Within PET-OMat-S (machine-learned potential), orthorhombic tridymite (silicon(IV) oxide) (space group #20) (under uniaxial strain of +2% in the [010] direction) is found to have a mean atomic volume of 15.8 Å³ per atom. In experiments on unstrained SiO2 (C2221), the volume is 15.08 Å³/atom (diffraction). Sr$_{2}$CaO$_{3}$ (space group #164) (+2.4% biaxial strain parallel to (0001)) was studied in PBEsol, where its E$_{strain}$ equals 10.68 meV per atom and its average in-plane stress (tensile positive) equals 4.400 GPa.